compound & symmetry & observed & method & formation enthalpy [eV per atom] \\
\hline
Hf$_{2}$Nb$_{5}$Te$_{2}$ & I4/mmm, #139 & - & r2SCAN+rVV10 & -0.32 \\
2H-WTe$_{2}$ & - & WTe2 (Pmn21): formation enthalpy -38 kJ/mol, or -0.131 eV/atom (single crystal, 298.15 K, fluorine combustion calorimetry) & r2SCAN+rVV10 & -0.07 \\
NbTe$_{3}$I & C2/c, #15 & - & r2SCAN+rVV10 & -0.41 \\
Ba$_{3}$Fe$_{4}$O$_{12}$ & Im$\bar{3}$m, #229 & - & r2SCAN & -1.81 \\
Zr$_{2}$Mo$_{3}$Ge$_{4}$ & P2$_{1}$/c, #14 & - & r2SCAN & -0.49 \\
Ti3O2NF3 & Cmmm & - & r2SCAN & -3.15 \\
rutile-type SiO$_{2}$ & - & formation enthalpy -3.0207 eV/atom (stishovite, 298 K) & r2SCAN+U & -2.98 \\
Sr$_{3}$Fe$_{2}$Si$_{3}$O$_{12}$ & Ia$\bar{3}$d, #230 & - & r2SCAN+U & -2.90 \\
TlBaCuO2 & Pnma & - & r2SCAN+U & -1.54 \\
AlB2-type LuB$_{2}$ & P6/mmm, #191 & - & r2SCAN & -0.77 \\
MoO3 & Ima2 & MoO3 (Pnma): formation enthalpy -746.1 kJ/mol (298 K) & r2SCAN+U & -1.89 \\
CuSe & F$\bar{4}$3m, #216 & CuSe (P63/mmc): formation enthalpy -39.6 kJ/mol, or -0.205 eV per atom (at 298 K, by calorimetry) & r2SCAN & -0.19 \\
ZnBe7O8 & Cmc21 & - & r2SCAN & -2.77 \\
ThMgAsN & P3m1, #156 & - & r2SCAN & -1.38 \\
Hf$_{2}$ZrMoO & P4/mmm, #123 & - & PBEsol & -1.15 \\
WSb$_{2}$O$_{6}$ & Fmm2, #42 & - & r2SCAN & -1.81 \\
Lu$_{3}$O$_{4}$F & C2/c, #15 & - & r2SCAN & -3.78 \\
MgS$_{2}$ & Pa$\bar{3}$, #205 & - & r2SCAN & -1.11 \\
HfTa$_{5}$C$_{5}$ & C2/m, #12 & - & r2SCAN & -0.76 \\
ordered Cs$_{0.5}$Li$_{0.5}$BeI$_{1.5}$Br$_{0.5}$Cl & C2, #5 & - & r2SCAN+rVV10 & -1.34 \\
WPt$_{3}$ & P6$_{3}$/mmc, #194 & - & r2SCAN & -0.22 \\
Mo4Ga3Al17 & P321 & - & r2SCAN & -0.24 \\
cubic perovskite SrNbO3 & Pm-3m & - & r2SCAN & -3.09 \\
Zn$_{2}$SiTe$_{4}$ & I$\bar{4}$, #82 & - & r2SCAN & -0.35 \\